V2TiNbO8 (Pm, no. 6) was studied in PBE, where its average volume per atom equals 10.8 A^3/atom.

Within PET-OMAD-S+D3(BJ) (machine-learned potential), lisitsynite (KBSi2O6) is found to have an average volume per atom of 11.9 A^3/atom. When it is measured, the volume is 12.23 Å³/atom (diffraction).

LuGa3O6 (Cm, no. 8) was studied in PBE+D3, where its average volume per atom equals 12.0 A^3/atom.

Within PET-OMat-S (machine-learned potential), CsCl-type RhZr is found to have an average volume per atom of 17.9 A^3/atom. In experiments on it, the volume is 17.24 Å³/atom (diffraction).

ordered Sn0.5Si0.5C (P-4m2, no. 115) (+1% biaxial strain parallel to (100)) was studied in LDA, where its average volume per atom equals 12.8 A^3/atom.

In2As3Al3N8 (Pm) was studied in PBE, where its average volume per atom equals 13.4 A^3/atom.

Within PBEsol, alpha-NaFeO2-type lithium nickel oxide is found to have an average volume per atom of 8.3 A^3/atom.

ZnBC (P-6m2, no. 187) was studied in PET-OMat-S (machine-learned potential), where its average volume per atom equals 10.0 A^3/atom.

Al3As2PO12 (C2, no. 5) was studied in SevenNet-l3i5 (machine-learned potential), where its average volume per atom equals 14.3 A^3/atom.

Within PBEsol, ZnLi (Pm-3m, no. 221) (remark: doubtful) is found to have an average volume per atom of 14.1 A^3/atom. Experiment gives ZnLi (Fd-3m) a volume of 15.14 Å³/atom (diffraction).

Within LDA, HfSiO4 (hafnium silicate) (C2, no. 5) (external pressure of 3 GPa) is found to have an average volume per atom of 13.6 A^3/atom. When HfSiO4 (I41/amd) at ambient pressure is measured, the volume is 10.73 Å³/atom (diffraction).

Within PBEsol, PtNiSr (Imma, no. 74) is found to have an average volume per atom of 17.8 A^3/atom.

Nb2SnNiO8 (C2/m, no. 12) (+1% biaxial strain parallel to (001)) was studied in PBE, where its average volume per atom equals 14.2 A^3/atom.

Within PET-OMat-S+D3(BJ) (machine-learned potential), CdZnNb2S7 (C2) (-1.5% biaxial strain in the (001) plane) is found to have an average volume per atom of 23.2 A^3/atom.

V6FeAu (Pm-3) was studied in PBE, where its average volume per atom equals 13.5 A^3/atom.

HLuO2 (Pmn21) was studied in PET-OMAD-S (machine-learned potential), where its average volume per atom equals 10.9 A^3/atom.

CoMnLa (Imma, no. 74) (+3% biaxial strain parallel to (001)) was studied in PET-OMat-S (machine-learned potential), where its average volume per atom equals 17.8 A^3/atom.

Within PBEsol, ordered SnGe1.5Si0.5N4 (Cm, no. 8) (uniaxial strain ∥ [001]: -1.2%) is found to have an average volume per atom of 10.7 A^3/atom.

CuGaO2 (P3m1) (at 6 GPa) was studied in PBE, where its average volume per atom equals 11.8 A^3/atom. As measured, CuGaO2 (R-3m) at ambient pressure has a volume of 11.32 Å³/atom (diffraction).

AlLaSe3 (R-3c, no. 167) was studied in PBEsol, where its average volume per atom equals 23.3 A^3/atom.

GaAlNSb (Pmc21) was studied in PET-OMat-S (machine-learned potential), where its average volume per atom equals 18.6 A^3/atom.

Within PBE+D3(BJ), Mg2SnGeO6 (R3) (-2% biaxial strain in the (11-20) plane) is found to have an average volume per atom of 10.5 A^3/atom.

CsCl-type MnV was studied in PBEsol, where its average volume per atom equals 11.5 A^3/atom. In the lab, MnV (Pm-3m) shows a volume of 12.19 Å³/atom (diffraction).

Sc2In2AlGaN6 (Pm) (-1% biaxial strain in the (010) plane) was studied in PET-MAD-S 1.6 (machine-learned potential), where its average volume per atom equals 10.7 A^3/atom.

Pt6Si5 (P2_1/m, no. 11) (uniaxial strain ∥ [010]: -3%) was studied in PBEsol, where its average volume per atom equals 15.0 A^3/atom.

Within optB88-vdW, θ-tantalum nitride is found to have an average volume per atom of 10.9 A^3/atom. Experimentally, it has a volume of 10.78 Å³/atom (diffraction).

Within SevenNet-l3i5 (machine-learned potential), BiCrSrBaSe6 (F-43m, no. 216) is found to have an average volume per atom of 29.2 A^3/atom.

Mn2Mg2N (P4/mmm, no. 123) (uniaxial strain ∥ [100]: +1.5%) was studied in PET-OMat-S (machine-learned potential) (remark: not the ground state), where its average volume per atom equals 14.3 A^3/atom.

Mo2Se3Te (P3m1) (-1.5% uniaxial strain along [11-20]) was studied in MACE-MPA-0+D3(BJ) (machine-learned potential), where its average volume per atom equals 21.2 A^3/atom.

CdCsIBr2 (P4/mmm, no. 123) was studied in PBE, where its average volume per atom equals 38.4 A^3/atom.

Within PBEsol, ordered Ta2W0.5Mo0.5C3 (P3m1, no. 156) is found to have an average volume per atom of 10.7 A^3/atom.

HgSe (mercury selenide) (P6_3mc, no. 186) was studied in PET-OMat-S+D3(BJ) (machine-learned potential), where its average volume per atom equals 29.5 A^3/atom. Experimentally, HgSe (F-43m) has a volume of 28.15 Å³/atom (diffraction).